Task: estimate the HSE06+D3(BJ) result for trigonal HfW3S6Te2 in P3m1, trigonal.
Answer: average volume per atom 19.1 Å^3/atom

Q: What does r2SCAN+SOC give for Sr2IrRhN2 in Pmmm?
A: The average volume per atom is 18.5 Å^3/atom.

Q: What does optB86b-vdW give for orthorhombic Hf3CN2 in Immm, orthorhombic?
A: The average volume per atom is 11.8 Å^3/atom.

Task: estimate the PET-OMat-S (machine-learned potential) result for stannite-type Cu2ZnSnS4 (+1.5% [100] uniaxial strain).
Answer: average volume per atom 20.4 Å^3/atom
Experimentally, unstrained Cu2ZnSnS4 (I-4) has a volume of 20.02 Å³/atom (293 K, diffraction).

Task: estimate the PET-OMat-S+D3(BJ) (machine-learned potential) result for monoclinic Cs2LiInI4 in P2/m, monoclinic.
Answer: average volume per atom 44.0 Å^3/atom

Task: estimate the DFT-LDA result for monoclinic Y6AlGaSe4 in C2/m, monoclinic.
Answer: average volume per atom 23.1 Å^3/atom

Q: What does r²SCAN give for rhombohedral ZnSnAsSb in R3m, rhombohedral?
A: The average volume per atom is 28.3 Å^3/atom.

Task: estimate the GGA-PBEsol result for trigonal MgHgZn2O4 in P3m1, trigonal.
Answer: average volume per atom 13.0 Å^3/atom

Task: estimate the r²SCAN result for TiRu2Al3 in P4/mmm.
Answer: average volume per atom 14.3 Å^3/atom

Task: estimate the r2SCAN+SOC result for chalcopyrite CuGaTe2 (-1.5% [110] uniaxial strain).
Answer: average volume per atom 27.2 Å^3/atom

Q: What does HSE give for A15 Mo3Ir (-2% [111] uniaxial strain)?
A: The average volume per atom is 15.0 Å^3/atom.

Task: estimate the N12 result for NiAlGe in F-43m.
Answer: average volume per atom 14.3 Å^3/atom